DFT results

- Ni6Co3Fe2Mn (space group Pmm2): MACE-MPA-0 (machine-learned potential) lowest optical phonon at the zone centre (negative if imaginary) 109.3 cm⁻¹
- Na6CTe (space group Pmmm): PET-OMAD-S (machine-learned potential) lowest optical phonon at the zone centre (negative if imaginary) -86.25 cm⁻¹
- Al2SeS, sheet: DFT-r2SCAN lowest optical phonon at the zone centre (negative if imaginary) 77.05 cm⁻¹
- MoS2, nanosheet, using the MoSe2 cell parameters: DFT-PBE lowest optical phonon at the zone centre (negative if imaginary) 261.1 cm⁻¹
- L10 AuAg (space group P4/mmm), +1% biaxial strain in the (100) plane: SevenNet-l3i5 (machine-learned potential) lowest optical phonon at the zone centre (negative if imaginary) 87.51 cm⁻¹
- GaBSb2 (space group C2/m): DFT-r2SCAN lowest optical phonon at the zone centre (negative if imaginary) 72.23 cm⁻¹
- ordered Al0.5In0.5N (space group P-4m2): PET-OMat-S+D3(BJ) (machine-learned potential) lowest optical phonon at the zone centre (negative if imaginary) 204.1 cm⁻¹
- Si2CO6 (space group C2): SevenNet-l3i5 (machine-learned potential) lowest optical phonon at the zone centre (negative if imaginary) 122.4 cm⁻¹
- Mo3C2Si (space group P63/mmc): SevenNet-l3i5 (machine-learned potential) lowest optical phonon at the zone centre (negative if imaginary) 42.28 cm⁻¹
- RhMn3N (space group Pm-3m), at a pressure of 12 GPa: DFT-r2SCAN lowest optical phonon at the zone centre (negative if imaginary) -174.3 cm⁻¹
- InBP2 (space group P-4m2): DFT-PBE lowest optical phonon at the zone centre (negative if imaginary) 119.9 cm⁻¹
- GaInPAs (space group R3m), +1.5% equibiaxial strain in (0001): MACE-MPA-0 (machine-learned potential) lowest optical phonon at the zone centre (negative if imaginary) 59.44 cm⁻¹
- AlYN2 (space group P-6m2): DFT-PBE lowest optical phonon at the zone centre (negative if imaginary) -353.8 cm⁻¹
- Ga6PN5 (space group P31m): DFT-PBEsol lowest optical phonon at the zone centre (negative if imaginary) 120.1 cm⁻¹, mean electronic relative permittivity 7.073, long-wavelength refractive index (mean over directions) 2.659
- Li3InSe2 (space group Cmme): SevenNet-l3i5 (machine-learned potential) lowest optical phonon at the zone centre (negative if imaginary) -63.63 cm⁻¹
- Fe2Co2Pd (space group R3m): EAM (force field) lowest optical phonon at the zone centre (negative if imaginary) 62.35 cm⁻¹
- strontiofluorite (SrF2), +2% biaxial strain in (110), no Poisson relaxation: PBE+D3(BJ)+SOC lowest optical phonon at the zone centre (negative if imaginary) 197.2 cm⁻¹
- ZnSiO3 (space group Cm): MACE-MPA-0 (machine-learned potential) lowest optical phonon at the zone centre (negative if imaginary) 69.27 cm⁻¹
- Ga4PN3 (space group P-43m), at a pressure of 5 GPa: GFN1-xTB (tight binding) lowest optical phonon at the zone centre (negative if imaginary) 99.30 cm⁻¹
- CdHgSe2 (space group Pmn21): Stillinger-Weber (force field) lowest optical phonon at the zone centre (negative if imaginary) 53.07 cm⁻¹
- SrTiO3 (space group Amm2), -0.8% uniaxial strain along [100]: DFT-r2SCAN lowest optical phonon at the zone centre (negative if imaginary) 103.8 cm⁻¹, mean electronic relative permittivity 5.458, long-wavelength refractive index (mean over directions) 2.336; vs lab value: unstrained SrTiO3 (Pm-3m): electronic permittivity 6.1 (from refractive index squared); unstrained SrTiO3 (cubic, Pm-3m): refractive index 2.41 (mean index)
- NiCo2RuSi8 (space group C2/m): GFN1-xTB (tight binding) lowest optical phonon at the zone centre (negative if imaginary) 44.58 cm⁻¹
- BiHfCl, nanosheet, in-plane strain: +3%, biaxial: PET-OMat-S (machine-learned potential) lowest optical phonon at the zone centre (negative if imaginary) 13.52 cm⁻¹
- Ga2InAlO6 (space group R3): MACE-MPA-0 (machine-learned potential) lowest optical phonon at the zone centre (negative if imaginary) 142.9 cm⁻¹
- Mg4As2Te (space group P-6m2): DFT-PBEsol lowest optical phonon at the zone centre (negative if imaginary) -128.1 cm⁻¹
- KMgAs (space group P4/nmm), on the lattice of KMgSb: PET-OMat-S (machine-learned potential) lowest optical phonon at the zone centre (negative if imaginary) 69.43 cm⁻¹
- GeTi3O8 (space group P312), -4.5% strain applied along the [0001] axis: GFN1-xTB (tight binding) lowest optical phonon at the zone centre (negative if imaginary) -79.78 cm⁻¹
- hcp Li (space group P63/mmc), +3.6% biaxial strain in the (11-20) plane: DFT-PBEsol lowest optical phonon at the zone centre (negative if imaginary) 95.21 cm⁻¹
- half-Heusler BiNiLu: DFT-PBEsol lowest optical phonon at the zone centre (negative if imaginary) 134.3 cm⁻¹
- rocksalt ZnO, uniaxial [110] strain of +2%, laterally clamped: rigid-ion Morse (force field) lowest optical phonon at the zone centre (negative if imaginary) 292.3 cm⁻¹
- CuAu-ordered GaAlAs2 (space group P-4m2), +2% uniaxial strain along [001]: DFT-r2SCAN lowest optical phonon at the zone centre (negative if imaginary) 94.56 cm⁻¹
- tetragonal BaTiO3 (space group P4mm), +2% biaxial strain in the (001) plane: DFT-PBEsol lowest optical phonon at the zone centre (negative if imaginary) -239.0 cm⁻¹, mean electronic relative permittivity 6.540, long-wavelength refractive index (mean over directions) 2.557; vs lab value: unstrained BaTiO3 (P4mm): refractive index 2.4 (average index); unstrained BaTiO3 (tetragonal perovskite, P4mm): electronic permittivity 5.3 (single crystal, ellipsometry)